First-principles data

* FeTiO3 (Cc, no. 9): r²SCAN+U (remark: without LO-TO splitting) highest zone-center phonon frequency 757 cm-1; vs measured: FeTiO3 (ilmenite, R-3): highest zone-centre phonon = 681.7 cm⁻¹ (300 K, Raman spectroscopy)
* SrCd2As2 (P-3m1, no. 164): r²SCAN+rVV10 (remark: without LO-TO splitting) highest zone-center phonon frequency 170 cm-1